Computed values

Compound, Space group, Case, Theory, Remark, Result, observed
rhombohedral Mn4O7, #148, -, r2SCAN+U, -, energy of formation -1.9 eV/atom, -
KMn5Ge3, P4/nmm, -, r2SCAN meta-GGA, -, bulk modulus 27 GPa, -
tetragonal ZnSiN2, #122, -, HSE06 hybrid DFT, -, bulk modulus in HSE06 217 GPa; shear modulus in HSE06 128 GPa; Young's modulus in HSE06 322 GPa, -
orthorhombic PtCe4O9, #69, -, r2SCAN meta-GGA, -, energy of formation -3.2 eV/atom, -
orthorhombic ScCuBaTe3, #63, -, r2SCAN meta-GGA, -, density 5.87 g/cm³; energy above competing phases -23 meV/atom; cohesive energy 4.15 eV/atom, -
monoclinic Bi17RhMg18CaNa17, #8, -, r2SCAN+rVV10, the magnetic order is undecided, net moment 0.0 μB/atom, -
MgV3O8, P21/c, -, r2SCAN+U, -, energy of a vacancy of O in a face 3.41 eV, -
Ti4Pt2B9, P3m1, -, r2SCAN meta-GGA, -, energy of formation -0.9 eV/atom, -
CuCo11O11F, C2/m, "(001) surface, on: cation", r2SCAN+U, -, adsorption energy of CO on a metal or metalloid ion -1.15 eV; adsorption energy of H2O on a metal or metalloid ion -0.81 eV; adsorption energy of CO on a metal or metalloid ion less that of H2O -0.33 eV, -
Ta2RuAu, I4/mmm, -, r2SCAN meta-GGA, -, volume 16 Å³/atom, -
tetragonal ZnBa2H2O2, #139, -, HSE06 hybrid DFT, -, computed band gap 2.6 eV, -
CoAsS, P213, -, r2SCAN meta-GGA, -, density 6.41 g/cm³; energy above competing phases 12 meV/atom; cohesive energy 3.97 eV/atom, "density = 6330 kg/m³, or 6.33 g/cm³ (cobaltite)"
AlPO4-31, R-3, -, r2SCAN meta-GGA, -, net moment 0.0 μB/atom, -
cubic ZrSe2, #227, -, r2SCAN+rVV10, -, volume 26 Å³/atom, -
Ti4CuAu3, P4mm, -, DFT (PBEsol), -, volume 16 Å³/atom, -
orthorhombic ordered W0.6Mo0.4O3, #62, -, HSE06 hybrid DFT, -, computed band gap 2.7 eV, -
Sr5Ru8O24(O2)2, P-1, (001) surface, r2SCAN meta-GGA, -, ionization energy 4.8 eV, -
monoclinic YNaCs2I6, #14, -, r2SCAN meta-GGA, -, bulk modulus 14 GPa, -
tetragonal La5Si2HI, #140, -, DFT (PBEsol), -, volume 25 Å³/atom, -
Rb2ScAl9C2Se12, P-4m2, (100) surface, r2SCAN meta-GGA, -, surface energy 0.7 J/m2, -
MgRh2IrGe2, Pnma, -, r2SCAN meta-GGA, -, density 10.40 g/cm³; cohesive energy 5.08 eV/atom; states at Fermi level 0.316 per eV per atom, -
GeSe, P213, -, r2SCAN meta-GGA, -, bulk modulus 15 GPa, GeSe (Pnma): bulk modulus = 37.9 GPa
tetragonal Nb2Hf4Ba7O18N, #139, (001) surface plane, r2SCAN meta-GGA, -, work function 1.1 eV, -
triclinic In16Ag16PSe15S15At, #1, -, HSEsol, -, computed band gap 0.9 eV, -